DFT (r2SCAN) run on Na2NpVO6 [C2/m] finished: electron effective mass m* = 2.10 m0
DFT (r2SCAN) run on ErRbO2 [R-3m, #166] finished: VB1–VB2 splitting = 0.00 eV
DFT (r2SCAN) run on YLi5O4 [P2/m, #10] finished: mean Li Bader volume = 3.0 Å^3, mean Y Bader volume = 12.1 Å^3, mean O Bader volume = 17.5 Å^3
DFT (r2SCAN) run on InPt2Sr5 [I4/mcm, #140] finished: ΔH_f = -0.71 eV/atom
DFT (r2SCAN) run on IrRuMn2 [P4/mmm, #123] finished: volume = 13.4 A^3/atom
r2SCAN+rVV10 run on SnSbSe3 [R3m] finished: unscreened Drude ħω_p = 3.07 eV, smallest principal Drude plasma energy ħω_p = 2.98 eV, lowest plasmon energy ħω_pl = 17.36 eV, interband threshold energy E_ib = 0.38 eV, solar-weighted absorptance of an optically thick sample = 53 %, visible light transmission (VLT) through a 10 nm film = 19 %
DFT (r2SCAN) run on Au6SrBa2 [P6/mmm, #191] finished: interband imaginary permittivity ε″ at 0.5 eV = 33, interband imaginary permittivity ε″ at 0.75 eV = 17, interband imaginary permittivity ε″ at 1 eV = 6.4, interband imaginary permittivity ε″ at 1.25 eV = 5.9, interband imaginary permittivity ε″ at 1.5 eV = 8.9, interband imaginary permittivity ε″ at 2 eV = 14
r2SCAN+rVV10 run on Hg2CsCl5 [P21/m, #11] finished: ⟨q_Bader⟩(Cs) = 0.88 e, ⟨q_Bader⟩(Hg) = 0.89 e, ⟨q_Bader⟩(Cl) = -0.53 e
r2SCAN+U+rVV10 shifted to the HSE06 gap run on V2TlCsBr8 [R-3, #148] finished: n_o(589 nm) = 1.96, n_c(589 nm) = 1.94
r2SCAN+rVV10 run on PaLaSr2As4 [P2/m, #10] finished: effective mass of electrons at an angle of 3° to [101] = 0.34 m0, electron effective mass m_e* along the b direction = 0.40 m0, effective mass of electrons at an angle of 4° to [10−1] = 1.8 m0
DFT (r2SCAN) run on Cu4RbS3 [P4/mmm, #123] finished: rubidium 4p occupation number per atom = 6.0, occupied Rb 4p band center relative to the Fermi level = -11.51 eV, copper 3d occupation number per atom = 9.7, occupied Cu 3d band center relative to the Fermi level = -2.33 eV, sulfur 3p occupation number per atom = 5.0, occupied S 3p band center relative to the Fermi level = -4.06 eV
DFT (r2SCAN) run on Co2N [Pbcn, #60] finished: volume = 9.2 A^3/atom [experiment: Co2N (Pnnm): volume = 9.52 Å³/atom (diffraction)]